First-principles data

At the GGA-PBEsol level, monoclinic TiNi(010) (7.9 Å thick layer) shows a specific surface energy of 2.39 J/m².
At the GGA-PBE level, P at the O position (PO) (next to 3 Ni) in Zn2Ni3O8 [P63mc, no. 186] (1 of 16 replaced) (remark: doubtful: the moment doesn't fit the electron count, so bands are partly filled on this k-mesh) shows a net spin magnetization integrated over the cell of 6.442 μ_B and a largest atomic spin magnetic moment of 0.770 μ_B.
At the GGA-PBE level, Al3Ga2As4Sb(11-20) [R3m, no. 160] (8.2 Å thick layer) shows a mean nearest-neighbor separation of 2.487 Å, a z_max − z_min of the slab's atomic positions of 7.354 Å and a minimum nearest-neighbour distance of 2.452 Å.
At the LDA level, P at the Se position (PSe) (next to 2 Sc and 2 Zr) in ZrSc2As2Se2 [Pmmm, no. 47] (1 of 8 replaced) shows a density of states within about 0.4 eV of the Fermi energy of 0.370 states/eV per atom.
At the r2SCAN+D3(BJ) level, a nanosheet of ordered MoSe1.25S0.75 [Cm, no. 8] (2-layer-thick film) shows a mean nearest-neighbor separation of 2.452 Å, a distance between the outermost atomic planes of 9.852 Å and an average interlayer spacing of 6.442 Å.
According to GGA-PBE, Zr3Ge3N8 [C2, no. 5] has a hole effective mass mh* harmonically averaged over directions of 0.999 mₑ.
At the GGA-PBEsol level, rock-salt calcium telluride(001) [Fm-3m, no. 225] (18.9 Å thick layer) shows an E_vac − E_CBM of 3.12 eV. As measured, CaTe (Fm-3m) has an electron affinity of 3.53 eV (temperature dependence of conductivity and thermionic emission).
At the PBE+D3(BJ) level, a nanosheet of InS (indium monosulfide) [P-6m2, no. 187] (number of layers: 1) shows an E_vac − E_VBM of 6.42 eV.